{"formula": "KBiS2", "sg": "R-3m", "xc": "HSE06", "electronic contribution to the dielectric constant": 6.79, "index of refraction (n)": 2.61, "birefringence Δn": 0.736, "optical reflectivity at photon energies below Eg": 0.198, "optical polarizability [Å³ per formula unit]": 16.8}
{"formula": "gallium tantalate", "sg": "C2/m, monoclinic", "xc": "HSE06", "electronic contribution to the dielectric constant": 3.75, "index of refraction (n)": 1.94, "birefringence Δn": 0.066, "optical reflectivity at photon energies below Eg": 0.102, "optical polarizability [Å³ per formula unit]": 8.51}
{"formula": "Bi2Te2S", "sg": "R3m", "xc": "r²SCAN and r²SCAN+rVV10", "electronic contribution to the dielectric constant": 19.7, "ionic permittivity": 60.4, "index of refraction (n)": 4.44, "birefringence Δn": 1.054, "optical reflectivity at photon energies below Eg": 0.399, "optical polarizability [Å³ per formula unit]": 32.6}
{"formula": "Ba₂AlGeP", "sg": "P2₁/m, monoclinic", "xc": "r²SCAN and r²SCAN+rVV10", "electronic contribution to the dielectric constant": 13.6, "ionic permittivity": 9.84, "index of refraction (n)": 3.68, "birefringence Δn": 1.112, "optical reflectivity at photon energies below Eg": 0.328, "optical polarizability [Å³ per formula unit]": 31.2}
{"formula": "La3CdAlS7", "sg": "P63", "xc": "HSE06", "electronic contribution to the dielectric constant": 6.07, "index of refraction (n)": 2.46, "birefringence Δn": 0.005, "optical reflectivity at photon energies below Eg": 0.178, "optical polarizability [Å³ per formula unit]": 42.4}
{"formula": "NH₄V₃O₇", "sg": "P1̄, triclinic", "xc": "r²SCAN+U+rVV10 and HSE06", "electronic contribution to the dielectric constant": 4.38, "ionic permittivity": 7.62, "index of refraction (n)": 2.09, "birefringence Δn": 0.322, "optical reflectivity at photon energies below Eg": 0.125, "optical polarizability [Å³ per formula unit]": 18.3}
{"formula": "Na₃Mg(CO₃)₂Cl", "sg": "Fd3̄, cubic", "xc": "HSE06", "electronic contribution to the dielectric constant": 2.26, "index of refraction (n)": 1.50, "birefringence Δn": 0.000, "optical reflectivity at photon energies below Eg": 0.040, "optical polarizability [Å³ per formula unit]": 12.1, "experiment": "refractive index = 1.514 (at 589 nm)"}
{"formula": "MgMn₅O₇F", "sg": "R3m, rhombohedral", "xc": "r²SCAN+U and HSE06", "electronic contribution to the dielectric constant": 4.31, "ionic permittivity": 6.36, "index of refraction (n)": 2.08, "birefringence Δn": 0.109, "optical reflectivity at photon energies below Eg": 0.122, "optical polarizability [Å³ per formula unit]": 20.0}
{"formula": "NH4Co(HCO2)Cl2", "sg": "C2/c", "xc": "r²SCAN+U+rVV10 and HSE06", "electronic contribution to the dielectric constant": 2.72, "ionic permittivity": 2.93, "index of refraction (n)": 1.65, "birefringence Δn": 0.160, "optical reflectivity at photon energies below Eg": 0.060, "optical polarizability [Å³ per formula unit]": 12.1}
{"formula": "LaCuW2O8", "sg": "P-1", "xc": "HSE06", "electronic contribution to the dielectric constant": 4.26, "index of refraction (n)": 2.06, "birefringence Δn": 0.156, "optical reflectivity at photon energies below Eg": 0.121, "optical polarizability [Å³ per formula unit]": 20.3}
{"formula": "Cr4SiSe8", "sg": "F-43m", "xc": "r²SCAN and PBEsol+U", "electronic contribution to the dielectric constant": 13.3, "ionic permittivity": 2.08, "index of refraction (n)": 3.64, "birefringence Δn": 0.000, "optical reflectivity at photon energies below Eg": 0.324, "optical polarizability [Å³ per formula unit]": 54.2}
{"formula": "KSbClF3", "sg": "Pbca", "xc": "HSE06", "electronic contribution to the dielectric constant": 2.67, "index of refraction (n)": 1.63, "birefringence Δn": 0.093, "optical reflectivity at photon energies below Eg": 0.058, "optical polarizability [Å³ per formula unit]": 10.1}
{"formula": "xieite (iron chromite)", "xc": "r²SCAN+U and HSE06", "remark": "has imaginary modes", "electronic contribution to the dielectric constant": 5.39, "index of refraction (n)": 2.32, "birefringence Δn": 0.069, "optical reflectivity at photon energies below Eg": 0.158, "optical polarizability [Å³ per formula unit]": 9.51, "highest longitudinal-optic (LO) polar mode frequency [1/cm]": 712, "experiment": "FeCr2O4 (spinel, Fd-3m): refractive index = 2.12 (at 589 nm)"}
{"formula": "HfTi₂S₆", "sg": "P3̄1m, trigonal", "xc": "r²SCAN and r²SCAN+rVV10", "electronic contribution to the dielectric constant": 12.1, "ionic permittivity": 55.3, "index of refraction (n)": 3.48, "birefringence Δn": 1.234, "optical reflectivity at photon energies below Eg": 0.306, "optical polarizability [Å³ per formula unit]": 34.4}
{"formula": "rhombohedral lanthanum ferrite", "sg": "R3̄c, rhombohedral", "xc": "r²SCAN+U and HSE06", "remark": "has imaginary modes", "electronic contribution to the dielectric constant": 5.26, "ionic permittivity": 38.7, "index of refraction (n)": 2.29, "birefringence Δn": 0.067, "optical reflectivity at photon energies below Eg": 0.154, "optical polarizability [Å³ per formula unit]": 8.52}
{"formula": "CaPdF₄", "sg": "I4/mcm, tetragonal", "xc": "HSE06", "electronic contribution to the dielectric constant": 2.54, "index of refraction (n)": 1.59, "birefringence Δn": 0.059, "optical reflectivity at photon energies below Eg": 0.053, "optical polarizability [Å³ per formula unit]": 6.53}
{"formula": "Mg5MnSb4", "sg": "P3m1", "xc": "r²SCAN+rVV10 and PBEsol+U", "electronic contribution to the dielectric constant": 14.7, "ionic permittivity": 12.4, "index of refraction (n)": 3.83, "birefringence Δn": 0.261, "optical reflectivity at photon energies below Eg": 0.343, "optical polarizability [Å³ per formula unit]": 49.8}
{"formula": "BaAg2RuF8", "sg": "P2/m", "xc": "HSE06", "electronic contribution to the dielectric constant": 2.72, "index of refraction (n)": 1.65, "birefringence Δn": 0.064, "optical reflectivity at photon energies below Eg": 0.060, "optical polarizability [Å³ per formula unit]": 16.4}
{"formula": "ZnBeSe2", "sg": "Pmn21", "xc": "HSE06", "electronic contribution to the dielectric constant": 5.83, "index of refraction (n)": 2.41, "birefringence Δn": 0.029, "optical reflectivity at photon energies below Eg": 0.172, "optical polarizability [Å³ per formula unit]": 11.7}
{"formula": "RbCeSe₂", "sg": "R3̄m, rhombohedral", "xc": "HSE06", "electronic contribution to the dielectric constant": 4.71, "index of refraction (n)": 2.17, "birefringence Δn": 0.253, "optical reflectivity at photon energies below Eg": 0.136, "optical polarizability [Å³ per formula unit]": 17.4}
{"formula": "LiBa₂ReN₄", "sg": "P2₁/m, monoclinic", "xc": "r2SCAN", "electronic contribution to the dielectric constant": 4.93, "ionic permittivity": 8.55, "index of refraction (n)": 2.22, "birefringence Δn": 0.024, "optical reflectivity at photon energies below Eg": 0.144, "optical polarizability [Å³ per formula unit]": 18.7}
{"formula": "MgRuF6", "sg": "R-3", "xc": "HSE06", "electronic contribution to the dielectric constant": 2.39, "index of refraction (n)": 1.54, "birefringence Δn": 0.012, "optical reflectivity at photon energies below Eg": 0.046, "optical polarizability [Å³ per formula unit]": 7.56}
{"formula": "Li₆Sr₃Ta₂O₁₁", "sg": "Pmma, orthorhombic", "xc": "HSE06", "electronic contribution to the dielectric constant": 3.33, "index of refraction (n)": 1.83, "birefringence Δn": 0.028, "optical reflectivity at photon energies below Eg": 0.085, "optical polarizability [Å³ per formula unit]": 26.7}
{"formula": "Sr₂Al₂SiO₇", "sg": "P2₁, monoclinic", "xc": "r2SCAN", "electronic contribution to the dielectric constant": 2.79, "ionic permittivity": 4.78, "index of refraction (n)": 1.67, "birefringence Δn": 0.002, "optical reflectivity at photon energies below Eg": 0.063, "optical polarizability [Å³ per formula unit]": 14.5}